Calculated properties

1. LiPd4PBi2 in P4/mmm: DFT-PBEsol E_form -0.3 eV/atom
2. TaTi3Si4 in Pmmm, ε = +1.6% along [100], all other strain components zero: DFT-PBEsol DOS within ~0.2 eV of EF 0.593 states/eV per atom, energy relative to the unstrained structure 2.806 meV per atom, applied uniaxial stress (σ > 0 for tension) 3.818 GPa
3. Pb3ZrTi2O9 in Pmm2: DFT-PBEsol (remark: doubtful) harmonic average of the effective mass of holes over crystal directions 0.502 m_e
4. wurtzite CuCl, ε_[1-100] = +0.8%, uniaxial: DFT-PBE V/N 20 Å3/atom [measured: unstrained CuCl (P63mc): volume 21.25 Å³/atom (diffraction)]
5. α-NiS in P63/mmc, +1.2% equibiaxial strain in (11-20): DFT-PBE DOS within ~0.2 eV of EF 0.623 states/eV per atom
6. epsilon-InSe: GW (G₀W₀@PBE) computed bandgap 0.8 eV [measured: band gap 1.31 eV (4 K, near-band-edge photoluminescence peak)]
7. ScInYN3 in P-3m1, +1.5% equibiaxial strain in (0001): DFT-PBE length of lattice vector a 3.397 Å, c-axis length 16.07 Å, density 6.011 g/cm3, average nearest-neighbor distance ⟨dNN⟩ 2.364 Å, shortest In nearest-neighbour distance 2.381 Å, distance from In to its farthest first-shell neighbor 2.382 Å
8. CuCo6Ni5 in P3m1: PET-OMat-S (machine-learned potential) softest optical mode frequency at q = 0 (negative if unstable) 35.75 cm^-1
9. HgMg3S3Se in P3m1, on the lattice of HgCd3S3Se: SevenNet-0 (machine-learned potential) single-crystal elastic constant C44 17.52 GPa, Poisson's ratio νH in the Hill approximation 0.263, longitudinal wave speed cL in a polycrystal 4.209 km/s, aggregate shear-wave velocity VS 2.389 km/s, Debye temperature (elastic) 262.5 K
10. WAs in I41md, fixed TaAs cell: DFT-PBEsol DOS within ~0.2 eV of EF 0.685 states/eV per atom, mean Fermi velocity ⟨vF⟩ 3.815 10⁵ m/s, G_Hill 72.55 GPa, Young's modulus E in the Hill approximation 189.6 GPa, single-crystal elastic constant C11 251.3 GPa, single-crystal elastic constant C12 143.9 GPa
11. Ca2TiNbO6 in Pmm2: PBE+rVV10L DOS within ~0.2 eV of EF 0.212 states/eV per atom
12. YGa2N3 in P-3m1: PET-MAD-S 1.6 (machine-learned potential) softest optical mode frequency at q = 0 (negative if unstable) -115.2 cm^-1